GFN1-xTB (tight binding) predicts that SiSn (space group Pmma) (+1.5% biaxial strain in the (001) plane, other dimensions held) (remark: without LO-TO splitting) has an ω_max(Γ) of 429 1/cm.

DFT (PBEsol) predicts that rhombohedral ScYO3 (space group No. 161) (keeping the YLuO3 lattice) has a lowest q = 0 optical phonon frequency ν_opt (minus sign if imaginary) of 139.9 1/cm.

DFT (PBE) predicts that AlCNi3 (space group Pm-3m) (-0.75% biaxial strain in the (001) plane) has a theoretical density of 6.716 g/cm^3, a ⟨dNN⟩ of 2.032 Å, a d_min(Ni–first shell) of 1.873 Å, a d_max from Ni to its first coordination shell of 1.896 Å and an out-of-plane strain normal to (001) of 0.481 %.

DFT (PBEsol) gives rhombohedral BiKS2 (space group No. 166) a unit-cell parameter a of 4.090 Å, a lattice parameter c of 22.01 Å, a theoretical density of 4.878 g/cm^3 and a ⟨dNN⟩ of 2.915 Å. Experiment gives BiKS2 (R-3m) a = 4.12, c = 22.09 Å (single crystal, single-crystal X-ray diffraction).

DFT (PBEsol) gives cubic FeLaO3 (space group No. 221) an average DOS within approximately ±0.2 eV of the Fermi level of 0.479 states/eV per atom, a spin polarization P close to the Fermi level of -64.29 % and a largest on-site spin moment of 2.423 Bohr magnetons. In the lab, FeLaO3 (Pnma) shows an ordered moment of 4 μB (for Fe, 290 K, neutron powder diffraction).

PBE0 predicts that hexagonal La2O3 (space group No. 164) has a theoretical band gap of 6.1 eV. As measured, it has a band gap of 5.4 eV (single crystal, optical absorption edge).

PBE+D3(BJ) predicts that monoclinic Hf2P3I3 (space group No. 6) ((001)-plane biaxial strain: +1%) has a total energy per atom referenced to zero strain of 1.071 meV atom⁻¹ and an average in-plane normal stress (+ tensile, − compressive) of 0.619 GPa.

WC predicts that orthorhombic Co3Mo3Ti2 (space group No. 38) has an average DOS within approximately ±0.2 eV of the Fermi level of 1.360 states/eV per atom.

PET-MAD-S 1.6 (machine-learned potential) predicts that monoclinic ordered Hf0.5Zr0.5Si (space group No. 14) has a volume per atom of 17 Å^3/atom.

PET-OMAD-S (machine-learned potential) predicts that TiTaGe2Si2 (space group C2) has a formation energy of -0.5 eV atom⁻¹.

DFT (PBE) gives orthorhombic SnRb2O2 (space group No. 19) ((001)-plane biaxial strain: -0.5%) (remark: without LO-TO splitting) an ω_max(Γ) of 571 1/cm.

DFT-LDA predicts that TiTaSi2 (space group Pmm2) (on the lattice of TiMoSi2) has an average DOS within approximately ±0.2 eV of the Fermi level of 0.529 states/eV per atom and an average Fermi velocity of 4.902 10⁵ m/s.

DFT (PBE) predicts that D022 TaAl3 (space group I4/mmm) (on the lattice of MoAl3) has a ⟨dNN⟩ of 2.692 Å and a Ta-site bond length averaged over the 12 nearest neighbours of 2.787 Å.

DFT (PBE) gives hexagonal ZnK6Se4 (space group No. 186) ((0001)-plane biaxial strain: -1.5%) an electron effective mass of 0.28 mₑ.

EAM (force field) predicts that tetragonal CuAlTi2 (space group No. 99) has an incompressibility of 67 GPa.

r2SCAN meta-GGA gives triclinic MnCuO2 (space group No. 2) (under 3 GPa) an electron effective mass of 0.98 mₑ.